DFT results

| Formula | Symmetry | System | Theory | Theoretical E_gap [eV] | measured |
|---|---|---|---|---|---|
| ordered Ga0.375Al0.625N | P3m1 | P3m1-ordered, unlike-pair fraction 12% | HSE06@PBE | 4.01 | - |
| TiF3 (titanium(III) fluoride) | - | ultrathin sheet, isotropic in-plane strain of +2% | GGA-PBEsol | 0.00 | - |
| cubic perovskite cesium germanium tribromide | - | - | HSE | 1.04 | - |
| AlGaIn2S6 | P-6m2 | - | HSE06@PBE | 1.28 | - |
| CuY2CsS4 | Cmcm | - | GGA-PBE | 1.00 | - |
| ordered Hf0.5Zr0.5S2 | P-4m2 | - | GGA-PBEsol | 0.67 | - |
| PbSi4CGe4 | R3m | at 4 GPa | GFN1-xTB (tight binding) | 0.00 | - |
| In3GaO6 | R3 | -2.4% biaxial strain in the (0001) plane, other dimensions held | GW (G0W0 from PBE) | 3.20 | - |
| SnO2 (stannic oxide) | P42/nmc | - | PBE0@PBE | 3.08 | SnO2 (phase not stated): band gap = 3.5 eV (before swift heavy ion irradiation) |
| IrGe | Pnma | (001) plane strained biaxially by -1% | WC | 0.00 | unstrained IrGe (Pnma): band gap = 0 eV (a metal, no gap) |
| PtSe2 (platinum diselenide) | - | ultrathin sheet, ΔL/L_0 = +4% along the in-plane direction orthogonal to a shortest lattice vector, other dimensions clamped | HSE06@PBE | 1.76 | - |
| WVO4 | P2/m | +1.5% uniaxial strain along [001] | GGA-PBE | 0.00 | - |